First-principles data

Ba2PoMnO6 (Fm-3m, cubic), (110) face, 8.7 Å thick film; hybrid DFT (HSE06) (remark: not the ground state; doubtful: it includes the strain energy of another functional's geometry); surface formation energy: 1.13 J/m2
Nb8Co (I4/mmm, tetragonal); DFT (PBEsol); V/N: 16.7 A^3/atom
Mg2CdTe3 (Cc), Bi substituting for Te (site 1 of 3), 1 in 18; DFT (PBEsol); substitutional energy: 2.32 eV
Sr4Ag4TeS3Br4 (I4mm, tetragonal); DFT (r2SCAN); E_form: -1.40 eV/atom
Pd7Te (Fm-3m); hybrid DFT (HSE06); DOS within ~0.4 eV of EF: 0.900 states/eV per atom; arithmetic mean of the Voigt and Reuss shear moduli: 23.16 GPa; Young's modulus (Voigt–Reuss–Hill average): 66.39 GPa; single-crystal elastic constant C11: 174.4 GPa; single-crystal elastic constant C12: 160.8 GPa; single-crystal elastic constant C44: 49.24 GPa
BaMgAsF, thin (100)-oriented layer, ~11 Å thick, indexed on the ordered crystal's axes; HLE16; electron affinity χ: 2.40 eV
MnCoPtGa, thin (110)-oriented layer, roughly 8 Å in thickness, outermost Co sites occupied by Ni; SOGGA; total magnetic moment per atom: 1.14 Bohr magnetons per atom
Sr2Pt2Al3 (C2/m, monoclinic), (001) face, 19.4 Å thick film; BEEF-vdW (remark: doubtful: it includes the strain energy of another functional's geometry); surface formation energy: 1.00 J/m2
TiCu3O4 (Cm, monoclinic), substitutional nickel on the copper site (NiCu) (3-fold site), 1 of 9 replaced; WC; DOS within ~0.4 eV of EF: 0.339 states/eV per atom; spin polarization near EF: -7.71 %; cell spin magnetic moment: 2.046 μB; largest local magnetic moment (spin contribution): 1.569 μB
Mg2Y2Ag3Au (I4mm); DFT-LDA (remark: doubtful: it includes the strain energy of another functional's geometry); E_form: -0.40 eV/atom
Fe2CoGe (F-43m); DFT (r2SCAN); lattice constant a: 5.693 Å; vs lab value: a = 5.78 Å (polycrystal, 295 K, X-ray diffraction)
Cu2SnCl6 (R-3, rhombohedral), isolated sheet, 1L nanosheet; r²SCAN+rVV10; ionisation energy: 6.01 eV
ordered Mg0.125Zn0.875O (C2/m, monoclinic), substitutional cadmium on the zinc site (CdZn) (site 1 of 4), 1 of 21 replaced; DFT (r2SCAN); substitutional energy: 1.12 eV
BaCu4P2 (C2/m, monoclinic); DFT (r2SCAN); DOS within ~0.2 eV of EF: 0.356 states/eV per atom
Sr2PdAuZn2 (Pmc21, orthorhombic); hybrid DFT (HSE06); DOS within ~0.4 eV of EF: 0.431 states/eV per atom; energy relative to the composition-weighted average of SrPdZn and SrAuZn in their Pnma forms: 4.055 meV per atom
Ca3Mg8La (R3m), Cu substituting for Mg (site 1 of 4), 1 in 32; WC; DOS within ~0.4 eV of EF: 0.748 states/eV per atom
Mg2CdSe3 (Cc, monoclinic), substitutional arsenic on the selenium site (AsSe) (site 3 of 3), with 5.56% arsenic; PBE0-1/3; calculated HOMO-LUMO gap: 2.247 eV; cell spin magnetic moment: 1 μB; largest local magnetic moment (spin contribution): 0.447 μB
HfCoAl2 (Cmcm), (001) surface, 16.5 Å film; MACE-MPA-0 (machine-learned potential); surface formation energy: 2.09 J/m2
Cu3AsTe4 (I-42m, tetragonal); HSE12s; DOS within ~0.4 eV of EF: 0.209 states/eV per atom
ZrTiCu (P4/nmm); DFT (PBEsol); V/N: 16.7 A^3/atom
TiCoNiZn (I-4m2, tetragonal), substitutional copper on the cobalt site (CuCo), 1 of 8 replaced; HSE12; DOS within ~0.4 eV of EF: 0.309 states/eV per atom
VMn2As (Fm-3m, cubic), substitutional phosphorus on the arsenic site (P_As), 1 of 8 replaced; DFT (r2SCAN); substitutional energy: -0.99 eV
β-Sr2SiO4 (P21/c), Cu substituting for Si, 1 in 4; hybrid DFT (HSE06); substitutional energy: 10.70 eV
palladium(II) selenide, thin (11-20)-oriented layer, roughly 11 Å in thickness, outermost Se sites occupied by Te; DFT (PBEsol); DOS within ~0.2 eV of EF: 0.454 states/eV per atom
Pd12Sn3Bi (P4/mmm, tetragonal), neutral palladium-site vacancy (VPd) (site 1 of 5), 32 atoms per supercell, pure elements as reference; TM (remark: doubtful: it includes the strain energy of another functional's geometry); formation enthalpy: 1.82 eV
Zr3B4 (Immm), (100) surface, 8.0 Å film; hybrid DFT (HSE06); WF: 3.44 eV
NiHfAs2, (100) film, about 10 Å thick (on the ordered crystal's own axes), with Sb for the outermost As; hybrid DFT (HSE06); calculated band-gap energy: 0.00 eV
CdMg2ZnTe4 (Pmm2); DFT (r2SCAN); V/N: 32.7 A^3/atom
zinc-blende ZnTe, substitutional cadmium on the zinc site (CdZn), with 6.25% cadmium; DFT (r2SCAN); calculated max. energy gap near EF: 1.728 eV; calculated HOMO-LUMO gap: 1.728 eV; vs lab value: undoped ZnTe (sphalerite, F-43m): band gap 2.2 eV
In3GaAl4N8 (P3m1), P substituting for N (site 2 of 8), 1 in 32; mBEEF (remark: doubtful: it includes the strain energy of another functional's geometry); substitutional energy: 1.38 eV
GaAl3N3P (Cm, monoclinic), neutral gallium-site vacancy (VGa) (next to 4 N), 32-atom simulation cell; RS-DDH (remark: doubtful: the moment doesn't fit the electron count, so bands are partly filled on this k-mesh); calculated max. energy gap near EF: 0.583 eV; calculated HOMO-LUMO gap: 0.000 eV; cell spin magnetic moment: 2 μB; largest local magnetic moment (spin contribution): 0.514 μB
Mn2Co (I41/amd, tetragonal); MACE-MPA-0 (machine-learned potential) (remark: not the ground state); V/N: 10.8 A^3/atom